Calculated properties

Cs4Pb3GeBr12 (Im-3m) by r2SCAN → calculated minimum vertical band gap 1.688 eV
ordered CsCl0.5Br0.5 (P4/mmm), +1.5% biaxial strain in the (001) plane by r2SCAN → me* 0.35 m_e
Hf4TiCN4 (R3m), -1.5% biaxial strain in the (10-10) plane by PBE → DOS near EF (about ±0.2 eV) 0.289 states/eV per atom, E_strained − E_unstrained 8.430 meV per atom, average in-plane normal stress (+ tensile, − compressive) -7.979 GPa
Pd2Ni3 (Immm), no spin by PBE → energy with respect to the ferromagnetically initialized state 40.58 meV per Ni atom
CeIr2Ga2 (I4/mmm) by LDA → largest on-site spin moment 0.333 μB
MgSiN2 (P3m1) by GW (G₀W₀@PBE) → calculated minimum vertical band gap 3.276 eV; vs measured: MgSiN2 (Pna21): smallest direct gap 6.35 eV (film, optical transmittance)
BaSrHfTiO6 (F-43m) by SCAN → calculated E_gap 2.93 eV
ordered WSe1.25Te0.75 (Cm) by PBE (remark: doubtful) → hole effective mass (harmonic mean over directions) 0.965 m_e